In$_{2}$Al$_{2}$PAs$_{3}$ in No. 115, +2% biaxial strain parallel to (110) by HSE12 -> calculated direct gap E$_{g}$,dir 1.704 eV, E$_{strained}$ − E$_{unstrained}$ 6.328 meV/atom, half-trace of the in-plane stress tensor (compression negative) 2.009 GPa
B$_{3}$As$_{2}$Sb in No. 119 by MS2 -> calculated direct gap E$_{g}$,dir 1.223 eV
β-cristobalite SiO2 in I-42d, +3% biaxial strain in the (110) plane by LMBJ -> calculated direct gap E$_{g}$,dir 9.191 eV; vs observed: unstrained SiO2 (P42/mnm): optical gap 8.75 eV (single crystal, 290 K, optical absorption threshold)
MgCdZnO3 in P3m1, -0.5% biaxial strain in the (0001) plane by B1WC -> calculated direct gap E$_{g}$,dir 1.815 eV
InGaBSb$_{3}$ in No. 8 by HSE06 (remark: doubtful) -> calculated direct gap E$_{g}$,dir 0.378 eV
HfTiRuPtSb2 in Cc, +2.4% uniaxial strain along [010] by HSE06 -> calculated direct gap E$_{g}$,dir 1.597 eV
MgCd2Zn2Te5 in Imm2 by mBJ -> calculated direct gap E$_{g}$,dir 2.162 eV
ZnSnP$_{2}$ in No. 115, under 8 GPa pressure by GW (G0W0 from HSE06) -> calculated direct gap E$_{g}$,dir 1.843 eV; vs observed: ZnSnP2 (I-42d) at ambient pressure: band gap 1.68 eV
Ba2AgO2I in R-3m by GW (G0W0 from r2SCAN) -> calculated direct gap E$_{g}$,dir 3.771 eV
SnHg2ZnTe4 in P-4m2 by HSE06 -> calculated direct gap E$_{g}$,dir 0.926 eV
Si2CN4 in Aea2, +2.4% uniaxial strain along [100] by HSE06 -> calculated direct gap E$_{g}$,dir 5.907 eV, E$_{strained}$ − E$_{unstrained}$ 3.595 meV/atom, tension-positive uniaxial stress 3.659 GPa
AgBSe2 in I-42d by HISS -> calculated direct gap E$_{g}$,dir 2.965 eV
pyrite-type SnO$_{2}$, applied [110]–[001] shear of +2.25% by LDA -> calculated direct gap E$_{g}$,dir 1.106 eV; vs observed: unstrained SnO2 (rutile, P42/mnm): band gap 3.6 eV (direct, low temperature)
Ga4AlBN6 in R3, at 4 GPa by mBEEF (remark: doubtful: the pseudopotential, basis or grid may have caused an error) -> calculated direct gap E$_{g}$,dir 3.264 eV
Zn$_{2}$SeTe in No. 31 by MN12-SX -> calculated direct gap E$_{g}$,dir 1.878 eV; vs observed: ZnSe0.5Te0.5 (alloy, F-43m): band gap 2.12 eV
SrCaS$_{2}$O$_{8}$ in No. 148 by HSE06 -> calculated direct gap E$_{g}$,dir 8.102 eV